formula, space group, system, functional, remark, result, observed
TaHf3Se2Te6, P3m1, -, LDA, doubtful: it includes the strain energy of another functional's geometry, ΔE_f -0.67 eV/atom, -
SnAsSe₃, -, "2D sheet, uniaxial strain ε_yy = +2.4%, y in-plane and ⊥ shortest lattice vector", GGA-PBEsol, -, electron affinity χ 4.55 eV, -
tetragonal Ag₂CuAl₉, #123, "+2.4% biaxial strain in (001), no Poisson relaxation", r²SCAN, -, ⟨d_NN⟩ 2.831 angstrom; smallest first-neighbour distance of silver 2.885 angstrom; longest Ag bond length in the first coordination shell 2.895 angstrom, -
orthorhombic HfTiNi₂Sn₂, #31, -, GGA-PBE, -, cell length a 4.272 angstrom; lattice parameter b 8.533 angstrom; unit-cell edge length c 6.049 angstrom; mass per unit volume 8.753 g cm⁻³; ⟨d_NN⟩ 2.577 angstrom; smallest first-neighbour distance of hafnium 2.624 angstrom, -
trigonal BiSb₅Te₆, #156, under biaxial strain of +1.6% in the (0001) plane, PBE+D3(BJ), -, strain energy 3.640 meV atom⁻¹; average in-plane stress (tensile positive) 1.124 GPa, -
rhombohedral GaAlO₃, #160, -, GW (G0W0@PBE), -, calculated electronic band gap 5.05 eV, "GaAlO3 (alloy, R-3c): band gap 6.45 eV (film, XPS energy-loss onset)"
tetragonal HfMn₄Al₈, #139, under +1.5% shear between [110] and [001], MACE-MPA-0 (machine-learned potential), -, strain energy 0.666 meV atom⁻¹; shear component of the stress tensor 0.993 GPa, -
monoclinic Ga₄S₃Te₃, #8, using the In₄S₃Te₃ cell parameters, PBE+D3(BJ), -, ⟨d_NN⟩ 2.453 angstrom; Ga-site bond distance averaged over the first neighbor shell 2.757 angstrom, -
FeBr3, R-3, +2.4% biaxial strain in the (0001) plane, r2SCAN+rVV10, -, largest local spin magnetic moment μ_spin 3.914 μB; strain energy 5.840 meV atom⁻¹; average in-plane stress (tensile positive) 1.397 GPa, "unstrained FeBr3 (R-3): ordered moment 4.9 μB (single crystal, for Fe, 4.8 K, single-crystal neutron diffraction)"
Ge₂TeSe, -, 2D sheet, GGA-PBE, -, IP 4.37 eV, -
orthorhombic LuCoB₄, #55, -, GGA-PBE, -, average volume per atom 9.1 Å³/atom, -
trigonal Ga₃AlP₄, #156, +2% [0001] uniaxial strain, GGA-PBEsol, -, average volume per atom 20.4 Å³/atom, -
monoclinic In₄Al₄N₅P₃, #6, -, PET-OMat-S (machine-learned potential), -, average volume per atom 16.7 Å³/atom, -
Lu3PbS4, Pm-3m, -, SevenNet-0 (machine-learned potential), -, G_VRH 15.92 GPa; isotropic Young's modulus in the Voigt–Reuss–Hill (VRH) scheme 44.41 GPa; C11 148.9 GPa; C12 31.45 GPa; C44 3.80 GPa; VRH Poisson's ratio 0.395, -
trigonal GeGa₄Te₇, #164, -1% [11̄00] uniaxial strain, LDA, doubtful, density of states within about 0.4 eV of the Fermi energy 0.470 states/eV per atom, -
tetragonal WGeSi, #107, -, GGA-PBE, -, ΔE_f -0.11 eV/atom, -